Simulation summary

PET-OMat-S (machine-learned potential) predicts that CaLaPdGa (F-43m) has a lowest zone-center optical phonon frequency (negative if imaginary) of 51.24 cm⁻¹.
PET-OMAD-S (machine-learned potential) gives RuPt2Al4 intermetallic (No. 166) a lowest zone-center optical phonon frequency (negative if imaginary) of 96.70 cm⁻¹.
HSE06 gives SrPdCu2 intermetallic (No. 166) a theoretical bandgap of 0.00 eV.
PET-MAD-S 1.6 (machine-learned potential) predicts that the lithium zirconium rhodium germanide LiZrRhGe (No. 216) has an average volume per atom of 15.3 Å³/atom.
r2SCAN gives the gadolinium gallium oxide Gd3GaO6 (No. 8) a formation enthalpy of -3.14 eV/atom.
vdW-DF-C09 predicts that the strontium calcium iridium germanide SrCaIr4Ge4 (No. 65) has a D(E) averaged from about 0.2 eV below to about 0.2 eV above E_F of 0.276 states/eV per atom.
r²SCAN+D3(BJ)-ATM predicts that the francium hafnium fluoride Fr2HfF6 (No. 164) has an average electron effective mass of 0.44 m_e.
r2SCAN gives BeZnHg4TeSe5 (Cm) a highest Γ-point phonon frequency of the simulation cell of 431.7 cm⁻¹ and an E_mix (ref. Be2Hg4TeSe5 and Zn2Hg4TeSe5, both Cm) of 7.898 meV atom⁻¹.
r2SCAN predicts that ordered AgTe0.5S1.5 (No. 9) has a low-frequency dielectric constant of 12.4.
PBEsol gives the scandium yttrium aluminum nitride ScY2AlN4 (No. 82) (remark: without LO-TO splitting) an ω_max(Γ) of 623 cm⁻¹.
HSE06 gives the cadmium tin oxide Cd2Sn3O8 (No. 12) an average volume per atom of 13.6 Å³/atom.
r2SCAN predicts that the lithium strontium copper arsenide LiSr2CuAs2 (No. 187) has a lattice parameter a of 4.350 Å, a length of lattice vector c of 8.392 Å, a ρ_calc of 4.777 g cm⁻³ and a mean nearest-neighbour (NN) spacing of 2.764 Å.
r2SCAN predicts that Ba2SrAg (P4mm) (on the lattice of Ba2SrZn) has a D(E) averaged from about 0.2 eV below to about 0.2 eV above E_F of 0.996 states/eV per atom, an avg. Fermi velocity v_F of 3.187 10⁵ m/s, an intraband plasma frequency ω_p (isotropic average) of 2.610 eV, a bare in-plane plasma frequency ω_p,ab of 2.441 eV, an ω_p ∥ c of 2.917 eV and a direction-averaged ρλ of 26.21 10⁻¹⁶ Ω m².
PBEsol predicts that Se3Te3TiZr2 (No. 156) (remark: doubtful: it includes the strain energy of another functional's geometry) has a formation enthalpy of -1.03 eV/atom.
HSE06 predicts that the magnesium aluminum telluride MgAl2Te4 (No. 111) has a theoretical direct gap E_g,dir of 2.344 eV.
r2SCAN gives Be4OSe3 (No. 215) (+2% uniaxial strain along [110], other dimensions held) an elastic strain energy of 3.380 meV atom⁻¹ and a uniaxial stress σ (positive in tension) of 3.738 GPa.
BEEF-vdW gives N3P3Rb2 (No. 69) an average volume per atom of 28.0 Å³/atom.
r2SCAN gives Li2MgGeSe3S (P1) an average volume per atom of 23.5 Å³/atom.
HSE06 predicts that Cd4Hg2S4SeTe (No. 1) has a mean interatomic distance between selenium and its 4 nearest neighbouring atoms of 2.669 Å.
PBEsol gives the cadmium mercury manganese telluride Cd3HgMn2Te6 (No. 156) (remark: not the ground state) a C44 of 11.04 GPa, a largest local spin magnetic moment μ_spin of 4.383 μB, a Hill-averaged Poisson ratio of 0.361, an isotropic aggregate V_P of 3.155 km/s, a S-wave velocity of the polycrystalline material of 1.471 km/s and a Debye temperature from elastic constants of 154.0 K.
PET-OMat-S (machine-learned potential) gives As3Ga4InSb2 (No. 160) (remark: without LO-TO splitting) an ω_max(Γ) of 242 cm⁻¹.
MS2 predicts that Mg4OSe7 (No. 146) (remark: doubtful: it includes the strain energy of another functional's geometry) has a formation enthalpy of -1.04 eV/atom.
PBEsol predicts that B3InN2Sb2 (No. 115) (remark: without LO-TO splitting) has an ω_max(Γ) of 685 cm⁻¹.
HSE03 predicts that Cd2SSe2Sn (No. 156) has an average volume per atom of 30.5 Å³/atom.
TASK predicts that zircon-type LuVO4 (I41/amd) has a theoretical direct gap E_g,dir of 3.800 eV. Experimentally, LuVO4 (I41/amd) has an optical gap of 3.76 eV (at an unstated temperature, by optical absorption, on a single crystal).
HSE06 predicts that Pd2PtSn intermetallic (No. 123) has a Debye temperature from elastic constants of 296.9 K.
r2SCAN gives the yttrium nickel platinum carbide Y2NiPtC (No. 123) a ρ(300 K) of 24.4 μΩ-cm.
optB88-vdW predicts that the hafnium selenide HfSe2 (No. 166) has an average volume per atom of 26.1 Å³/atom.
HSE06 gives 1T-PdTe2 (-1% uniaxial strain along [11-20]) a D(E) averaged from about 0.2 eV below to about 0.2 eV above E_F of 0.378 states/eV per atom, an avg. Fermi velocity v_F of 7.127 10⁵ m/s, an elastic strain energy of 0.753 meV atom⁻¹ and a uniaxial stress σ (positive in tension) of -0.933 GPa.
r2SCAN predicts that SnGe4 (R3m) (at 6 GPa) has a D(E) averaged from about 0.2 eV below to about 0.2 eV above E_F of 0.023 states/eV per atom.
PBEsol gives AsAu2Cs3KP (No. 6) a theoretical direct gap E_g,dir of 0.825 eV.
r²SCAN+D4 gives Na2O6SeSi (No. 146) (remark: without LO-TO splitting) an ω_max(Γ) of 782 cm⁻¹.